Calculated properties

Calculations on a (100) film of SrPt2ZnGe (about 9 Å thick (on the ordered crystal's own axes), with Pd for the outermost Pt) with HSE12s (remark: doubtful) yield an average DOS within approximately ±0.2 eV of the Fermi level of 0.377 states/eV per atom. With hybrid DFT (HSE06), we obtain for the (010) surface of FeNi5 (Cmmm) (10.4 Å film) a calculated energy gap of 0.00 eV. With PBEsol+DMFT, we obtain for TaMnIr2 (P4/mmm) a long-time d-shell moment in the paramagnet (maximum over sites) of 1.976 Bohr magnetons and a highest instantaneous on-site magnetic moment of the d electrons of 2.658 Bohr magnetons. Calculations on a (11-20) slab of trigonal SrAu$_{2}$AgZn$_{2}$ (P-3m1) (film thickness 8.9 Å) with DFT (PBEsol) (remark: doubtful) yield an average DOS within approximately ±0.2 eV of the Fermi level of 0.450 states/eV per atom. Calculations on a (10-11) slab of rhombohedral V$_{5}$Co$_{8}$ (R-3m) (film thickness 3.9 Å) with DFT (r2SCAN) (remark: doubtful) yield a surface energy γ of 2.72 J m⁻². Calculations on a neutral scandium-on-hafnium antisite defect in trigonal Sc$_{3}$HfSn$_{2}$C$_{2}$ (P3m1) (32 atoms/cell) with r²SCAN+SOC yield an average DOS within approximately ±0.4 eV of the Fermi level of 0.332 states/eV per atom. With hybrid DFT (HSE06), we obtain for substitutional barium on the strontium site in hexagonal SrMg$_{5}$ (P6/mmm) (on 1 of 12 sublattice sites) an average DOS within approximately ±0.4 eV of the Fermi level of 0.506 states/eV per atom. Calculations on substitutional mercury on the cadmium site (site 2 of 4) in trigonal Cd$_{4}$Zn$_{2}$S$_{3}$Te$_{3}$ (P3m1) (on 1 of 12 sublattice sites) with MS0 yield a calculated largest energy gap near the Fermi level of 0.351 eV and a calculated gap between the highest occupied and lowest unoccupied levels of 0.351 eV. With HSEsol, we obtain for indium nitride (InN) a calculated largest energy gap near the Fermi level of 0.782 eV and a calculated gap between the highest occupied and lowest unoccupied levels of 0.782 eV. Experimentally, it has a band gap of 0.7 eV (approximate). Calculations on rhombohedral BaBiSbB$_{2}$O$_{7}$ (R3) with DFT (PBEsol) yield a calculated energy gap of 2.36 eV. With DFT (r2SCAN), we obtain for a (010) slab of orthorhombic Cs$_{2}$NiPo$_{2}$ (Immm) (film thickness 8.4 Å) a calculated min. direct gap of 0.905 eV. With r²SCAN+D3(BJ), we obtain for wolframite InTaO4 (P2/c) a calculated largest energy gap near the Fermi level of 4.283 eV and a calculated gap between the highest occupied and lowest unoccupied levels of 4.283 eV. Calculations on a neutral Ca-on-Co antisite in CaCoAsO4F (C2/c) (32-atom cell) with mTASK yield a total spin magnetic moment of the cell of 9 Bohr magnetons and a highest spin moment of any atom of 2.815 Bohr magnetons. Calculations on orthorhombic YInIr$_{2}$O$_{7}$ (Imma) with DFT (PBEsol) yield an aggregate compressional wave velocity V$_{P}$ of 6.072 km/s, an isotropic aggregate V$_{S}$ of 3.214 km/s and a Debye temperature Θ$_{D}$ from the average sound velocity of 473.3 K. With DFT (PBEsol), we obtain for the (110) surface of CuGaGe (F-43m) (4.1 Å film) an E$_{vac}$ − E$_{F}$ of 4.52 eV. Calculations on Sb substituting for Si in Mg2Si (Fm-3m) (1 in 16) with r²SCAN+SOC (remark: doubtful) yield a substitution energy of -0.50 eV. With DFT-LDA, we obtain for a (11-20) film of Y2CuAs2 (about 8 Å thick (on the ordered crystal's own axes), with Ag for the outermost Cu) a calculated energy gap of 0.00 eV. Calculations on a (010) slab of monoclinic ordered In$_{0.6}$Al$_{0.4}$P (C2/m) (film thickness 5.6 Å) with HSE12+SOC yield a calculated energy gap of 0.00 eV. When In0.6Al0.4P (alloy, P63mc) is measured, the band gap is 2.23 eV (nanostructure, 300 K, photoluminescence). With MACE-MPA-0 (machine-learned potential), we obtain for a neutral Ga vacancy (site 5 of 5) in InGa5As5Sb (Pm) (24-atom cell, from the pure elements) a formation enthalpy of 1.47 eV. With DFT (PBEsol), we obtain for a (10-11) slab of rhombohedral Pt$_{3}$Au$_{2}$ (R-3m) (film thickness 9.7 Å) an average DOS within approximately ±0.2 eV of the Fermi level of 1.163 states/eV per atom. With DFT (r2SCAN), we obtain for a neutral Sn-on-Ga antisite in In2Ga2SnO8 (C2/m) (39-atom cell, from the pure elements) a formation enthalpy of 1.67 eV. With DFT (r2SCAN), we obtain for the neutral strontium vacancy in tetragonal SrPb$_{2}$SnTe$_{4}$ (P4/mmm) (32 atoms/cell) a mean outward displacement of first-shell atoms from the defect site of 0.032 Å and a largest displacement magnitude among host-lattice atoms of 0.178 Å. With DFT (r2SCAN), we obtain for substitutional nitrogen on the carbon site (site 2 of 2) in orthorhombic Si$_{4}$C$_{3}$Ge (Pmm2) (on 1 of 12 sublattice sites) a substitution energy of -1.22 eV. Calculations on tetragonal Ti$_{2}$Co (I4/mcm) with hybrid DFT (HSE06) yield an average DOS within approximately ±0.4 eV of the Fermi level of 0.762 states/eV per atom.